{"compound": "Ge1 Mg1 S3 Se1 Zn1", "space_group": "P1, no. 1", "method": "WC", "calculated Eg [eV]": 1.9}
{"compound": "Ca2 Cl6 Sr1", "space_group": "P-62m, no. 189", "method": "r2SCAN+SOC", "remark": "doubtful", "hole eff. mass (directional harmonic avg.) [mₑ]": 1.124}
{"compound": "B1 In1 Li2 S4", "space_group": "I-4, no. 82", "method": "r²SCAN", "εs": 8}
{"compound": "Li1 Ni1 Sc1 Si1", "space_group": "F-43m, no. 216", "system": "-1.2% isotropic strain within the (001) plane", "method": "HSE06", "mean atomic volume [Å³ per atom]": 13}
{"compound": "Ba2 Fe1 La1 O6", "space_group": "Fm-3m, no. 225", "method": "PBEsol", "remark": "not the ground state", "magnetic moment [μB per atom]": 0.3}
{"compound": "Ba2SnO4 (barium orthostannate)", "space_group": "P21/m, no. 11", "system": "at a pressure of 4 GPa", "measured": "Ba2SnO4 (I4/mmm) at ambient pressure: volume = 16.17 Å³/atom (diffraction)", "method": "AM05", "mean atomic volume [Å³ per atom]": 18}
{"compound": "TiAuGa", "space_group": "F-43m", "method": "RPA@r2SCAN", "E_form [eV/atom]": -0.4}
{"compound": "Ir2 Ta1 Ti3", "space_group": "Cmmm, no. 65", "method": "LDA", "E_form [eV/atom]": -0.7}
{"compound": "β-tin telluride", "system": "uniaxial [001] strain of -1.5%", "measured": "unstrained SnTe (Fm-3m): volume = 31.45 Å³/atom (diffraction)", "method": "PET-MAD-S 1.6 (machine-learned potential)", "mean atomic volume [Å³ per atom]": 32}
{"compound": "Ge2 Ir1 Ni2 Pd1", "space_group": "P4mm, no. 99", "method": "HSE03", "calculated Eg [eV]": 0.0}
{"compound": "delafossite PdCoO2", "space_group": "R-3m", "system": "+2.4% biaxial strain in the (0001) plane", "measured": "unstrained PdCoO2 (delafossite, R-3m): highest zone-centre phonon = 730 cm⁻¹ (single crystal)", "method": "PBEsol", "remark": "without LO-TO splitting", "ω_max(Γ) [cm-1]": 680}
{"compound": "Ba1 Be1 O4 Si1", "space_group": "Cm, no. 8", "method": "RPA@r2SCAN", "E_form [eV/atom]": -3.2}
{"compound": "Cu2Ni2AgAuIn4", "space_group": "Cm", "method": "SCAN+rVV10", "DOS near EF (about ±0.4 eV) [states/eV per atom]": 0.402}
{"compound": "Ag2 Cu3 Pt1", "space_group": "P2/m, no. 10", "system": "lattice fixed to that of NiAg2Cu3", "method": "r2SCAN+rVV10", "DOS near EF (about ±0.2 eV) [states/eV per atom]": 0.290}
{"compound": "Ni1 Ru1 Sc1 Zn1", "space_group": "Pmmm, no. 47", "method": "r²SCAN", "unit-cell parameter a [angstrom]": 3.281, "cell parameter along the b axis [angstrom]": 4.119, "lattice parameter c [angstrom]": 4.144, "theoretical density [g/cm^3]": 8.008, "⟨dNN⟩ [angstrom]": 2.633}
{"compound": "Mo1 V1", "space_group": "P4/nmm, no. 129", "method": "MACE-MPA-0 (machine-learned potential)", "E_form [eV/atom]": -0.1}
{"compound": "AlInNb2O8", "space_group": "Cm", "method": "HSE06+BSE", "Eb (lowest direct exciton) [eV]": 1.089, "EX (lowest bright state) [eV]": 4.544, "real part of the complex refractive index at 589 nm with excitonic effects": 2.125}
{"compound": "Cd2Si2PSbAs2", "space_group": "C2", "method": "MACE-MPA-0 (machine-learned potential)", "S-wave velocity of the polycrystalline material [km/s]": 2.163, "Debye temperature from elastic constants [K]": 246.0}
{"compound": "KNbO3 (potassium niobate)", "space_group": "Amm2, no. 38", "system": "under +1.12% shear between [001] and [100]", "method": "evGW0@r2SCAN", "calculated Eg^dir [eV]": 4.742}
{"compound": "Al1 Cu2 Ga1 S4", "space_group": "I-42m, no. 121", "method": "PBEsol", "remark": "doubtful", "εs": 10}
{"compound": "Al1 In2 N5 Sc2", "space_group": "R3m, no. 160", "method": "PBEsol", "mean atomic volume [Å³ per atom]": 11}
{"compound": "La2RuPtSi6", "space_group": "Amm2", "method": "r²SCAN", "mean atomic volume [Å³ per atom]": 18}
{"compound": "Au2 Ba1 Cd1 Ga1", "space_group": "I-4m2, no. 119", "method": "r²SCAN", "c-axis resistivity–mean free path product [10⁻¹⁶ Ω m²]": 30.95}
{"compound": "Al6 As5 P1", "space_group": "P-4m2, no. 115", "system": "at a pressure of 3 GPa", "method": "HSE06", "calculated Eg [eV]": 2.0}
{"compound": "In3GaN3Sb", "space_group": "Cm", "method": "SevenNet-0 (machine-learned potential)", "E_form [eV/atom]": 0.2}
{"compound": "Na3Au3H4F2", "space_group": "Cm", "method": "PET-MAD-S 1.6 (machine-learned potential)", "E_form [eV/atom]": -0.8}
{"compound": "I4 Mg1 Ta1", "space_group": "R-3m, no. 166", "method": "HSE06+D3(BJ)", "E_form [eV/atom]": -0.8}
{"compound": "Ag1 Au1 Na2 Te2", "space_group": "P-6m2, no. 187", "method": "r²SCAN", "E_form [eV/atom]": -0.6}
{"compound": "At3 Ca1 Na1", "space_group": "P63/mmc, no. 194", "system": "at a pressure of 3 GPa", "method": "r²SCAN", "remark": "without LO-TO splitting", "ω_max(Γ) [cm-1]": 274}
{"compound": "ordered Si0.5Ge0.5O2", "space_group": "Cc, no. 9", "system": "-0.8% isotropic strain within the (001) plane", "method": "r²SCAN", "out-of-plane strain ε⊥ for the (001) orientation [%]": 0.216}
{"compound": "Cu2GeS3 (copper germanium sulfide)", "space_group": "Imm2, no. 44", "measured": "Cu2GeS3 (Cc): band gap = 1.59 eV (exciton photoluminescence)", "method": "HSE12", "remark": "doubtful", "calculated Eg [eV]": 1.1}
{"compound": "Al1 Lu1 O3", "space_group": "P-6m2, no. 187", "measured": "Al1 Lu1 O3 (Pnma): refractive index = 1.94 (single crystal, at 365 nm, Ce-activated)", "method": "r²SCAN", "lowest optical phonon frequency at Γ (imaginary shown as negative) [cm-1]": 142.1, "average high-frequency dielectric constant": 3.134, "long-wavelength refractive index n∞ averaged over polarisation directions": 1.770, "linear birefringence (e-ray index minus o-ray index)": 0.194}